crystal & space group & system & method & remark & result & experiment \\
\hline
tetragonal AgZnPO$_4$ & I$\bar{4}$ & -1.6% biaxial strain in the (001) plane & GGA-PBEsol & - & ΔE vs. the undeformed cell 1.246 meV atom⁻¹; avg. in-plane stress (+ = tension) -0.787 GPa & - \\
orthorhombic Al$_2$In$_2$N$_2$PAs & Pmm2 & +2% biaxial strain in the (100) plane & LDA & - & volume 17.7 Å³/atom & - \\
hexagonal Mg$_3$Ir$_2$RhAl$_3$ & P$\bar{6}$2m & - & r2SCAN+SOC & - & electronic DOS in a window of about ±0.2 eV centered on the Fermi energy 0.372 states/eV per atom & - \\
cubic CuGaAl & F$\bar{4}$3m & - & GGA-PBEsol & - & computed band gap 0.00 eV & - \\
cubic ZrCu$_2$Zn & Fm$\bar{3}$m & - & GGA-PBEsol & - & lowest Γ-point phonon frequency excluding acoustic modes (imaginary reported as negative) 139.4 cm-1 & - \\
tetragonal AgLiHgSiSe$_4$ & I$\bar{4}$ & - & SevenNet-l3i5 (machine-learned potential) & without LO-TO splitting & top zone-centre optical mode 397 cm-1 & - \\
thortveitite-type Sc$_2$Si$_2$O$_7$ & - & +3% biaxial strain in the (100) plane & mBEEF & - & volume 12.1 Å³/atom & unstrained Sc2Si2O7 (C2/m): volume 11.47 Å³/atom (diffraction) \\
orthorhombic TaWMo$_2$ & Cmmm & - & HISS & - & computed band gap 0.00 eV & - \\
Sc2GaN3 & P-3m1 & -0.5% biaxial strain in the (0001) plane & r²SCAN & - & a-axis length 3.127 Å; cell length c 7.573 Å; density 5.220 g/cc; average nearest-neighbor distance ⟨d$_{NN}$⟩ 2.191 Å; shortest N–neighbor distance in the first coordination shell 2.158 Å; d$_{max}$ from N to its first coordination shell 2.235 Å & - \\
Sr2CoIrIn4 & Amm2 & - & HSE & - & volume 23.8 Å³/atom & - \\
tetragonal LaRu$_2$SiAs & I4mm & -1% biaxial strain in the (001) plane & HSE & - & computed band gap 0.00 eV & - \\
tetragonal K$_2$SeCl$_4$ & I4/mmm & - & HSE & - & computed E$_g$ (direct) 3.501 eV & - \\
hexagonal InBr$_2$I & P6$_3$/mmc & - & DD-RSH-CAM+SOC & - & computed E$_g$ (direct) 2.742 eV & - \\
rhombohedral FrBe$_2$BO$_3$F$_2$ & R32 & +2% biaxial strain in the (0001) plane & GGA-PBEsol & without LO-TO splitting & top zone-centre optical mode 1235 cm-1 & - \\
tetragonal Y$_2$NBi & P4/nmm & +2% biaxial strain in the (110) plane & AM05 & - & volume 23.6 Å³/atom & - \\
MgZrN2 & R-3m & -1% biaxial strain in the (0001) plane & PET-OMat-S (machine-learned potential) & - & lattice thermal conductivity (κ$_{xx}$ + κ$_{yy}$ + κ$_{zz}$)/3 at 300 K 16.50 W/(m·K); phonon thermal conductivity κ$_{ph}$ in the plane normal to c at 300 K 19.19 W/(m·K); c-axis lattice thermal conductivity at 300 K 11.13 W/(m·K); lattice thermal conductivity (κ$_{xx}$ + κ$_{yy}$ + κ$_{zz}$)/3 at 300 K with one isotope per element 17.09 W/(m·K) & - \\